First-principles data

potassium trifluorochromate(II) [I4/mcm, tetragonal] was studied in r2SCAN+U, where its largest atom-resolved magnetic moment equals 3.10 μB, its magnetic polarization J equals 0.00 T and its FM stabilisation energy against the most favourable competing order equals -4 meV per magnetic atom. Experiment gives KCrF3 (C2/m) an ordered moment of 3.34 μB (for Cr, at 10 K, by neutron diffraction, on a polycrystal). Within DFT-r2SCAN, Sr3Ni2H9 [I4/mmm, tetragonal] is found to have a ρ_calc of 4.36 g/cm^3, an energy relative to competing phases of 34 meV atom⁻¹, a crystal binding energy relative to isolated atoms of 3.03 eV atom⁻¹ and a D(EF) of 0.07 per eV per atom. Within DFT-r2SCAN, La6TcO12 [R-3, rhombohedral] (remark: the magnetic order is undecided) is found to have a total magnetic moment per atom of 0.05 μ_B/atom. CuGaSnSe4 [I-4, tetragonal] was studied in r2SCAN+rVV10, where its total magnetic moment per atom equals 0.00 μ_B/atom. InV2O6 [P-1] was studied in DFT-r2SCAN, where its modulus of rigidity equals 68 GPa and its modulus of elasticity in tension equals 175 GPa. GaGeTe [R-3m] was studied in vdW-DF-cx, where its total magnetic moment per atom equals 0.00 μ_B/atom. Within diffusion Monte Carlo on cohesion (with LDA's fixed nodes), SbTeBr [Pnma] is found to have a DMC cohesive energy of 2.512 eV atom⁻¹. Within DFT-r2SCAN, wurtzite CuI [P63mc] is found to have a total magnetic moment per atom of 0.00 μ_B/atom.